Calculated properties

Q: What does DFT-r2SCAN give for PtSnTh [P6_3mc]?
A: The density is 12.33 g/cm3, the ΔE vs. competing phases is 100 meV atom⁻¹, the atomisation energy per atom is 6.04 eV/atom and the N(E_F) is 0.10 per eV per atom.

Q: What does DFT-HSE06 give for BaCa3Se4 [Pm-3m]?
A: The calculated minimum vertical gap between the valence and conduction bands is 2.86 eV.

Task: estimate the DFT-PBE result for Li2MgO4Ti [P4/nmm].
Answer: volume 9.1 Å³ per atom

Q: What does DFT-r2SCAN give for Ga2Pd3Y [P6/mmm]?
A: The density is 8.67 g/cm3, the atomisation energy per atom is 4.49 eV/atom and the N(E_F) is 0.526 per eV per atom.

Task: estimate the DFT-HSE06 result for Ag2SnTe2 [P6_3/mmc].
Answer: calculated band gap 0.73 eV

Task: estimate the DFT-r2SCAN result for AlH2Na [Cmcm].
Answer: volume 15.6 Å³ per atom

Q: What does DFT-r2SCAN give for TlSe-type InGaSe2 [I4/mcm]?
A: The net magnetization is 0.00 μ_B/atom.

Q: What does DFT-HSE06 give for Lu2O3 (lutetium sesquioxide) [R-3c] (nonmagnetic calculation)?
A: The calculated minimum vertical gap between the valence and conduction bands is 5.87 eV and the density is 9.63 g/cm3.
In the lab, Lu2O3 (Ia-3) shows a band gap of 5.5 eV (optical edge) and a density of 9.4 g/cm³ (powder).

Task: estimate the DFT-r2SCAN result for MnSn3Zr5 [P6_3/mcm].
Answer: volume 21.5 Å³ per atom

Task: estimate the DFT-r2SCAN result for BeOsW6 [Pm-3].
Answer: volume 15.1 Å³ per atom

Q: What does DFT-PBE give for ClLi2N3 [P-4m2]?
A: The net magnetization is 0.00 μ_B/atom.

Q: What does DFT-HSE06 give for CsGaTe3Zn [C222_1]?
A: The calculated band gap is 2.06 eV.